DFT results

According to PBEsol+DMFT, YNi2P2 (P4/nmm) (on the lattice of YIr2P2) has a largest lasting moment of a d shell in the paramagnet of 0.092 μB, a largest instantaneous moment of a d shell of 1.007 μB and a mass enhancement of the quasiparticles of 1.276.

At the r2SCAN+D3(BJ) level, C16H14IN3S2 (P1) (at 4.5 GPa) shows an electron effective mass of 2.37 electron masses.

At the vdW-DF3-opt1 level, WPt5 (P4/mmm) (at 10 GPa) shows a density of states within about 0.2 eV of the Fermi level of 1.154 states/eV per atom.

At the PET-OMat-S (machine-learned potential) level, Ta3Pd (Cmcm) shows a volume of 17.5 Å³ per atom.

According to r2SCAN+rVV10, Ti2Fe2Rh2GaAl (P-4m2) has a volume of 12.9 Å³ per atom.

At the HSE level, LaTiAl2O6 (P-3m1) shows a magnetic moment of 0.10 μB per atom.

At the r²SCAN level, La3B2C2N2 (C2/m) shows a lattice constant a of 13.03 Å, a lattice constant b of 3.806 Å, a lattice constant c of 6.680 Å, a density of 5.690 g/cm³, a mean distance to the nearest neighbour of 1.802 Å and a β of the conventional cell of 120.2 °.

At the PBE0@PBE level, elpasolite Cs2NaYBr6 (Fm-3m) (-0.8% biaxial strain in the (001) plane) shows a theoretical smallest direct gap of 6.423 eV.

According to r²SCAN, Hf2Co3Si4 (P-3m1) has a volume of 14.9 Å³ per atom.

At the SCAN level, L12 Fe3Ga (Pm-3m) (-1% uniaxial strain along [110]) shows a density of states within about 0.2 eV of the Fermi level of 0.409 states/eV per atom, a mean Fermi velocity of 3.534 10⁵ m/s, a spin polarisation near the Fermi level of -51.70 % and a largest spin moment on one atom of 2.518 μB. Experimentally, unstrained Fe3Ga (Fm-3m) has an ordered moment of 2.5 μB (for Fe).

According to PET-OMat-S (machine-learned potential), AlInB8P6Sb4 (Pm) (-1% uniaxial strain along [010]) has an energy relative to the unstrained cell of 0.982 meV/atom and a uniaxial stress, positive in tension of -1.832 GPa.

According to r²SCAN, In2BNAs2 (Imm2) has a volume of 20.0 Å³ per atom.

At the PET-MAD-S 1.6 (machine-learned potential) level, In2Ga2PAs3 (F-43m) shows a volume of 25.0 Å³ per atom.

At the AM05 level, LiAl2B6 (P6/mmm) shows a density of states within about 0.2 eV of the Fermi level of 0.167 states/eV per atom.

At the GFN1-xTB (tight binding) level, W8Re (I4/mmm) shows a shear modulus (Hill average) of 117.5 GPa, a Young's modulus (Hill average) of 306.4 GPa, an elastic constant C11 of 379.1 GPa, an elastic constant C12 of 198.8 GPa, an elastic constant C13 of 203.1 GPa and an elastic constant C33 of 370.0 GPa.

According to GLLB-SC, SrTa2O6 (P-31m) (+2.4% biaxial strain in the (10-10) plane) has a theoretical band gap of 7.13 eV. When unstrained SrTa2O6 (Pnma) is measured, the band gap is 4.4 eV (powder, diffuse-reflection absorption spectroscopy).

At the GGA-PBEsol level, MnRu2Zn (Fm-3m) (remark: not the ground state) shows a formation energy of 0.06 eV per atom.

At the r2SCAN+D3(BJ) level, C2H4O2SSe (Pc) shows a lattice constant a of 5.552 Å, a lattice constant b of 5.371 Å, a lattice constant c of 8.690 Å, a density of 2.479 g/cm³, a mean distance to the nearest neighbour of 1.283 Å and a β of the conventional cell of 117.8 °. As measured, it has a = 5.62, b = 5.429 Å (single crystal, 173 K, single-crystal X-ray diffraction, on the paper's own axes).

At the HSE level, Ni2SiS4 (Fd-3m) shows a theoretical band gap of 0.00 eV.

According to r²SCAN, VSe (P63/mmc) (+2.4% biaxial strain in the (10-10) plane) (remark: not the ground state; doubtful) has an energy relative to the unstrained cell of 9.585 meV/atom.

At the GGA-PBEsol level, MnFe5CoNi (Immm) (-3% biaxial strain in the (001) plane) (remark: doubtful) shows an energy relative to the unstrained cell of 12.34 meV/atom.

According to MGGAC, Rb2CuNiCl6 (P-3m1) (remark: doubtful: the average over energy may be far from the value at the Fermi level itself, and can even change the other way) has a density of states within about 0.2 eV of the Fermi level of 0.490 states/eV per atom.

According to GGA-PBEsol, Mg4GaPb (P4/mmm) has a density of states within about 0.4 eV of the Fermi level of 0.352 states/eV per atom.

According to PET-OMat-S (machine-learned potential), MnGa2 (P4/mmm) has a formation energy of -0.19 eV per atom.

At the HSE level, Ba2TiSnO6 (P4/mmm) (P4/mmm order with 67% unlike pairs) shows a theoretical band gap of 4.07 eV.

At the HSE level, Ni3In (P63/mmc) shows a density of states within about 0.2 eV of the Fermi level of 0.349 states/eV per atom, a spin polarisation near the Fermi level of -17.40 % and a largest spin moment on one atom of 0.613 μB.

At the GGA-PBEsol level, vacancy-ordered double perovskite K2SnCl6 (Fm-3m) (-2% biaxial strain in the (001) plane) shows an energy relative to the unstrained cell of 2.286 meV/atom and a mean in-plane stress, positive in tension of -0.538 GPa.

At the SCAN+rVV10 level, TiPd2Co (P4/mmm) shows a density of states within about 0.2 eV of the Fermi level of 0.389 states/eV per atom, a mean Fermi velocity of 2.849 10⁵ m/s, a spin polarisation near the Fermi level of -85.96 % and a largest spin moment on one atom of 1.451 μB.

According to PBEsol+DMFT, VTi2Si2C5 (P3m1) has a largest lasting moment of a d shell in the paramagnet of 0.359 μB, a largest instantaneous moment of a d shell of 1.706 μB and a mass enhancement of the quasiparticles of 1.199.

According to r2SCAN+D3(BJ), TaTi2S2Se4 (Cm) (-1.5% biaxial strain in the (001) plane) has a longest distance from Ta to its first shell of neighbours of 2.581 Å and a strain normal to the (001) plane of 0.762 %.

At the r²SCAN level, CsHgN3O6 (R3) (remark: doubtful) shows a hole mass (harmonic mean over directions) of 1.354 m_e.

At the GGA-PBEsol level, B4P2AsSb (P3m1) shows a lowest optical phonon at the zone centre (negative if imaginary) of 94.81 cm⁻¹.